Calculated properties

| compound | symmetry | system | theory | remark | volume [Å³/atom] | experimental value |
|---|---|---|---|---|---|---|
| L21 VMn2Si | - | - | DFT-LDA | doubtful | 11 | - |
| S2MoO9 | P4/mmm | - | PET-MAD-S 1.6 (machine-learned potential) | - | 11 | - |
| Mn2Fe3 | Fmmm, #69 | uniaxial strain ε = -1.2% along [010] | GGA-PBEsol | - | 11 | - |
| BaGa2As2 | P21/c | at 1.5 GPa | PET-OMAD-S (machine-learned potential) | - | 24 | BaGa2As2 (P21/c) at ambient pressure: volume 25.62 Å³/atom (200 K, diffraction) |
| Zn3PBi | Pmm2, #25 | - | revTPSS | - | 21 | - |
| LiBiO3 | R-3c | - | SevenNet-l3i5 (machine-learned potential) | - | 13 | - |
| rock-salt PbTe | Fm-3m | +1% biaxial strain in the (001) plane | GGA-PBEsol | - | 34 | unstrained PbTe (Fm-3m): volume 33.90 Å³/atom (diffraction) |
| Mg2Zn3O5 | Imm2, #44 | -1.5% (010) biaxial strain | SevenNet-0 (machine-learned potential) | - | 12 | - |
| InBAsSb | Pmm2 | - | GGA-PBE | - | 23 | - |
| Fe3In2 | R-3m, #166 | -0.5% (0001) biaxial strain | GGA-PBEsol | - | 15 | - |
| BC2N | Pmm2, #25 | uniaxial strain ε = +1.5% along [010] | DFT-LDA | - | 6 | - |
| TaW3O8 | Pmmm | - | GGA-PBE | - | 11 | - |
| TaNbO5 | P2/m, #10 | - | GGA-PBE | - | 18 | - |
| GeSi2 | P3m1, #156 | - | GGA-PBEsol | - | 21 | - |
| SnGe2Si5 | P3m1 | - | revTPSS | - | 22 | - |
| willemite-II Si3N4 | - | uniaxial strain ε = -1.5% along [111] | PET-OMat-S+D3(BJ) (machine-learned potential) | - | 9 | unstrained Si3N4 (P63/m): volume 10.42 Å³/atom (diffraction) |
| Al3V3N8 | P-6, #174 | uniaxial strain ε = +1.6% along [1-100] | GGA-PBEsol | - | 12 | - |
| SnSi4C2Ge3 | Cm, #8 | uniaxial strain ε = -1% along [001] | GFN1-xTB (tight binding) | - | 18 | - |
| NaCrO2 | C2/m, #12 | - | GGA-PBEsol | - | 10 | - |
| Hf2ZrNb3N6 | P3m1, #156 | - | DFT-LDA | - | 11 | - |
| V4AlN3 | P6_3/mmc, #194 | - | PET-OMat-S (machine-learned potential) | - | 10 | - |
| CdGeO2Br2 | Pmm2, #25 | at 1.5 gigapascals | DFT-LDA | - | 18 | - |
| MoReSe4 | P-6m2, #187 | - | PBE+D3(BJ) | - | 19 | - |
| Ru | Fm-3m, #225 | - | GGA-PBE | - | 14 | Ru (P63/mmc): volume 13.55 Å³/atom (diffraction) |